Computed values

rhombohedral magnesium silicon nitride (R3m, rhombohedral) / PBE+D3 (remark: without LO-TO splitting) / ω_max(Γ): 1043 cm-1 [observed: MgSiN2 (wurtzite-derived orthorhombic, Pna21): highest zone-centre phonon = 1026 cm⁻¹ (powder, Raman)]
rhombohedral In₄NPAs₂ (R3m, rhombohedral), under uniaxial strain of -3% in the [0001] direction / DFT-LDA / electronic DOS in a window of about ±0.2 eV centered on the Fermi energy: 0.086 states/eV per atom / strain energy: 7.299 meV per atom / σ_uniaxial (tensile > 0): -3.256 GPa